Task: estimate the GFN1-xTB (tight binding) result for Ti8N5 (P-4m2) (+0.75% biaxial strain in the (100) plane).
Answer: strain energy 0.883 meV atom⁻¹ and mean biaxial stress (tension positive) 1.408 GPa

Task: estimate the GFN1-xTB (tight binding) result for WMo2ReSe8 (Pmm2) (ε_biax = +2% in the (010) plane, all other strains zero) (remark: doubtful: it relaxed to a cell whose proportions differ from the given one's by over 8%).
Answer: DOS near EF (about ±0.4 eV) 0.249 states/eV per atom, strain energy 6.429 meV atom⁻¹ and mean biaxial stress (tension positive) 2.735 GPa

Task: estimate the PET-MAD-S 1.6 (machine-learned potential) result for GaScNAs (P3m1).
Answer: lowest ω_opt(Γ) (< 0 if imaginary) 119.1 1/cm

Task: estimate the MACE-MPA-0 (machine-learned potential) result for LaMn2Ag3 (P6/mmm) (remark: without LO-TO splitting).
Answer: top zone-centre optical mode 214 1/cm

Task: estimate the PET-OMat-S (machine-learned potential) result for AgScF4 (P4/mmm) (pressurized to 16 GPa).
Answer: volume per atom 14.6 A^3/atom

Task: estimate the DFT (PBEsol) result for Heusler MnFe2Al (+1.6% [110] uniaxial strain) (remark: not the ground state).
Answer: magnetic moment 0.51 Bohr magnetons per atom
In experiments on unstrained MnFe2Al (Fm-3m), the saturation moment per atom is 0.3425 μB (2 K, spontaneous magnetization).

Task: estimate the DFT-LDA result for TiTaNbN3 (Imm2) (under biaxial strain of +3.6% in the (010) plane).
Answer: volume per atom 10.6 A^3/atom

Q: What does MS2 give for Ca2N (R-3m) (pressurized to 1.5 GPa)?
A: The volume per atom is 23.3 A^3/atom.
In the lab, Ca2N (R-3m) at ambient pressure shows a volume of 24.02 Å³/atom (298 K, diffraction).

Q: What does DFT (PBEsol) give for Fe2CoNi (P4mm) (+0.75% [100] uniaxial strain)?
A: The volume per atom is 10.8 A^3/atom.

Task: estimate the DFT-LDA result for AgAlTe2 (R3m).
Answer: DOS near EF (about ±0.2 eV) 0.389 states/eV per atom and ⟨vF⟩ 6.603 10⁵ m/s

Q: What does PBE+D3(BJ) give for VSSe (P-6m2) (ferromagnetic (0001) sheets with alternating magnetization)?
A: The ρ is 5.044 g cm⁻³ and the average nearest-neighbor distance is 2.413 Å.

Q: What does r2SCAN meta-GGA give for KSnI2Br (Amm2)?
A: The cell parameter a is 5.975 Å, the lattice constant b is 12.56 Å, the c is 12.33 Å, the ρ is 3.528 g cm⁻³, the average nearest-neighbor distance is 3.045 Å and the d_min(Br–first shell) is 2.801 Å.

Task: estimate the PET-OMat-S (machine-learned potential) result for ScZnAlC2 (P-4m2) (pressurized to 3 GPa).
Answer: volume per atom 13.2 A^3/atom

Q: What does DFT (PBEsol) give for Li2SnPbI6 (P4/mmm)?
A: The volume per atom is 46.5 A^3/atom.

Q: What does optB88-vdW give for beta-Sb2Te3 (pressurized to 2 GPa)?
A: The calculated VBM–CBM gap is 0.00 eV.
In the lab, Sb2Te3 (phase not stated) shows a band gap of 0.3 eV (approximate value, p-type).

Q: What does DFT-LDA give for PbCd5S2Se4 (Cm) (remark: doubtful: it includes the strain energy of another functional's geometry)?
A: The formation energy is -0.49 eV per atom.

Q: What does WC give for α-quartz GeO2 (remark: doubtful)?
A: The directionally averaged hole effective mass (harmonic mean) is 5.221 m_0.

Task: estimate the DFT (PBEsol) result for Sn2InAl3O8 (Cm).
Answer: effective mass of electrons 0.33 m_0

Task: estimate the DFT (PBEsol) result for HfNb3N4 (P-6m2) (-2.25% biaxial strain in the (10-10) plane, other dimensions held) (remark: doubtful).
Answer: strain energy 29.17 meV atom⁻¹

Task: estimate the PET-MAD-S 1.6 (machine-learned potential) result for Re (P6_3/mmc) (+1% [0001] uniaxial strain).
Answer: volume per atom 14.8 A^3/atom

Task: estimate the DFT (PBEsol) result for AgCuIn (Cm) (under biaxial strain of +3% in the (001) plane).
Answer: cell parameter a 13.84 Å, lattice constant b 4.602 Å, c 7.749 Å, ρ 9.575 g cm⁻³, average nearest-neighbor distance 2.686 Å and d_min(Cu–first shell) 2.608 Å

Task: estimate the MS2 result for Si4Ge3C (P-43m) (-1.5% [111] uniaxial strain) (remark: doubtful: it includes the strain energy of another functional's geometry).
Answer: strain energy -0.449 meV atom⁻¹

Q: What does DFT (PBEsol) give for CdAl2O4 (Imma)?
A: The formation energy is -2.35 eV per atom.
Measurements on CdAl2O4 (cubic) find a formation enthalpy of -1916.9 kJ/mol (298 K).

Q: What does DFT (PBEsol) give for Nb2CN (Imma)?
A: The formation energy is -0.95 eV per atom.

Task: estimate the PBE+D3(BJ) result for gamma-GaSe (R3m) (under biaxial strain of +1% in the (0001) plane) (remark: without LO-TO splitting).
Answer: top zone-centre optical mode 305 1/cm
When unstrained GaSe (γ, R3m) is measured, the highest zone-centre phonon is 307.4 cm⁻¹ (single crystal, 298 K, A1 mode, Raman scattering).

Task: estimate the DFT (PBE) result for C49-TiSi2 (-1% [010] uniaxial strain).
Answer: longest Ti bond length in the first coordination shell 2.816 Å and average Poisson strain 0.167 %

Task: estimate the DFT (PBEsol) result for TiNbSi4 (Amm2) (+3% uniaxial strain along [001]).
Answer: longest Ti bond length in the first coordination shell 2.825 Å and average Poisson strain -0.583 %

Task: estimate the AM05 result for γ-Nb4N3 (I4/mmm).
Answer: DOS near EF (about ±0.2 eV) 0.397 states/eV per atom

Q: What does DFT (PBE) give for CaHoPd2 (Fm-3m) (+1.5% biaxial strain in the (001) plane) (remark: not the ground state; doubtful: it includes the strain energy of another functional's geometry)?
A: The strain energy is -4.379 meV atom⁻¹.

Task: estimate the EAM (force field) result for CoPtNi2Al4 (I4/mmm).
Answer: c11 55.41 GPa, c12 111.7 GPa, c13 116.5 GPa, c33 174.6 GPa and c44 57.71 GPa

Task: estimate the DFT (PBE) result for B2 WMo (Pm-3m).
Answer: DOS near EF (about ±0.2 eV) 0.520 states/eV per atom

Q: What does r2SCAN+rVV10 give for Al2SeS (R3m) (at 3 GPa)?
A: The calculated smallest direct gap is 2.726 eV.